Ba3Al8SnTe16 (C2)
functional: HSE06
theoretical band gap with spin-orbit coupling: 2.06 eV

RbAuZn$_{2}$ (R3m), spin-orbit: if heavy
functional: the Boltzmann equation for a metal (on r2SCAN's electron-phonon coupling, with PBEsol's spin-orbit correction)
phonon-limited resistivity at 300 K in r2SCAN, with any correction for spin-orbit coupling: 15.81 μΩ cm
phonon-limited resistivity at 300 K along the best direction: 10.97 μΩ cm
ratio of the highest to the lowest resistivity by direction: 12.25
mean free path of electrons at 300 K in r2SCAN, with any correction for spin-orbit coupling: 11.8 nm
Drude lifetime of the electrons at 300 K in r2SCAN, with any correction for spin-orbit coupling: 11.2 fs
resistivity at 300 K of a square wire 8 nm wide in r2SCAN, with any correction for spin-orbit coupling: 20.6 μΩ cm

CaPr2YZn2 (P21/m), (101) surface
functional: r2SCAN
work function: 3.1 eV

NaLi2CuH4 (I-42m)
functional: HSE06
theoretical least direct gap: 4.35 eV
density: 2.16 g/cm³
energy above competing phases: 30 meV/atom

purple plague (AuAl$_{2}$) (Fm$\bar{3}$m), (110) surface plane
functional: r2SCAN
work function: 4.6 eV

YCuAsO (P4/nmm)
functional: r2SCAN
density: 6.21 g/cm³
energy above competing phases: 23 meV/atom
cohesive energy: 5.33 eV/atom
states at Fermi level: 0.45 per eV per atom

Ba$_{2}$TaO$_{4}$ (I4/mmm)
functional: r2SCAN
width of the clear window above the lowest plasmon: 3.07 eV
width of the hyperbolic range of photon energy: 0.41 eV
chroma C*: 22
lightness L*: 28
redness a*: 21
yellowness b*: -6

(010)-oriented NdCrB$_{4}$ surface (Pbam)
functional: r2SCAN
surface energy: 2.5 J/m²

Mg$_{2}$AlSbN$_{4}$ (Pmn2$_{1}$), temperature: 300
functional: Boltzmann equation in r2SCAN
mean lattice thermal conductivity in r2SCAN at 300 K: 56.3 W/(m K)
lattice thermal conductivity in its worst direction at 300 K by the Boltzmann equation in r2SCAN: 47.14 W/(m K)
ratio of the best direction's lattice thermal conductivity to the worst's at 300 K by the Boltzmann equation in r2SCAN: 1.30
mean width of the phonons, as a share of their frequency, at 300 K by the Boltzmann equation in r2SCAN: 0.36 %
share of the lattice thermal conductivity that is tunnelling between modes at 300 K by the Boltzmann equation in r2SCAN: 0.32 %

Au$_{4}$SiO$_{8}$ (P$\bar{4}$m2)
functional: r2SCANh
volume: 14 Å³ per atom

Ca2RhVO6 (P21/c)
functional: r2SCAN+U
static dielectric constant: 62

Pb3Sb4O9 (R3c), (10-11) surface
functional: r2SCAN
surface energy: 0.3 J/m²

Zn$_{2}$SnAs$_{2}$I$_{2}$ (P$\bar{4}$m2)
functional: HSE06
density-of-states mass of the holes in HSE06: 0.70 mₑ
density-of-states mass of the electrons in HSE06: 0.19 mₑ
complexity factor of the holes in HSE06: 0.8
hole mass in HSE06, in the lightest direction: 0.70 mₑ
hole mass in HSE06, in the heaviest direction: 1.39 mₑ
least vertical distance from the holes' band to the next, near its edge, in HSE06: 0.07 eV

WSCl$_{2}$ (Cmcm)
functional: r2SCAN+U+rVV10
theoretical band gap: 0.8 eV

hexagonal Mn$_{3}$Sn (P6$_{3}$/mmc)
functional: r2SCAN
bulk modulus: 76 GPa
measured: bulk modulus 64.5 GPa (hexagonal kagome, antiferromagnetic, single crystal, 300 K, resonant ultrasound spectroscopy)

Ca$_{3}$Mg$_{2}$Cu$_{2}$As$_{4}$ (P$\bar{3}$m1)
functional: r2SCAN
shear modulus: 45 GPa
Young's modulus: 109 GPa

Ga4HfSe6 (R-3m), gap: own, wavelength: 248, period: 100, width: 30, height: 150
functional: r2SCAN+D4, with independent particles
film's refractive index n at 248 nm: 2.93
film's extinction coefficient k at 248 nm: 2.28

(114)-oriented SrCuB$_{3}$As surface (I4/mmm)
functional: r2SCAN
work function: 3.9 eV

AgCdInS$_{3}$ (Cm)
functional: r2SCAN+rVV10
volume: 25 Å³ per atom

(212)-oriented ZrMoN$_{2}$ surface (Pnma)
functional: r2SCAN
work function: 3.4 eV

Cu3AsO3 (I-43d)
functional: r2SCAN+U
formation energy: -0.8 eV per atom

Pd$_{2}$Be$_{17}$ (P$\bar{6}$m2)
functional: r2SCAN
net magnetic moment: 0.0 μB per atom

MgCoGe (P4/nmm)
functional: phonons alone in r2SCAN, at 300 K
mean free path of electrons at 300 K in r2SCAN: 8.3 nm

Li$_{4}$Ag$_{3}$Sb$_{2}$ (P3m1)
functional: r2SCAN
formation energy: -0.4 eV per atom